[DFT-LDA] ordered Ba0.5Sr0.5Zr0.5Ti0.5O3 in F-43m: calculated density = 5.891 g/cm3, average nearest-neighbor distance ⟨d_NN⟩ = 2.139 Å, a-axis length = 8.035 Å, average bond length from Ba to its 12 closest atoms = 2.841 Å, average bond length from Sr to its 12 closest atoms = 2.841 Å
[GGA-PBEsol] rutile HfO2 in P42/mnm, (100) surface, 12.0 Å film: γ_surf = 1.42 J/m^2
[MACE-MPA-0 (machine-learned potential)] Ca2SnO4 in Pbam, (010) facet, 4.8 Å thick: γ_surf = 1.29 J/m^2
[GGA-PBE] monoclinic ZrO2, (010) facet, 5.2 Å thick: computed band-gap energy = 2.15 eV; vs expt.: bulk ZrO2 (P21/c): band gap = 5.5 eV
[r²SCAN] AlTaO4 in Cmmm, Si_Al defect, 1 in every 4 substituted: a-axis length = 6.377 Å, unit cell dimension b = 6.495 Å, lattice parameter c = 2.942 Å, average bond length at the dopant site (6 nearest neighbors) = 1.809 Å, relative change in volume per atom = -1.716 %
[GGA-PBE] CoFe, (100) film, about 8 Å thick (remark: doubtful): spin polarization around the Fermi energy = -63.56 %
[MS2] In3Ga2AlSb6 in Pm: computed band-gap energy = 0.30 eV
[PBE0@PBE] α-PbO2-type GeO2: computed direct gap E_g,dir = 3.875 eV; vs expt.: GeO2 (rutile, P42/mnm): band gap = 4.6 eV (single crystal, spectroscopic ellipsometry)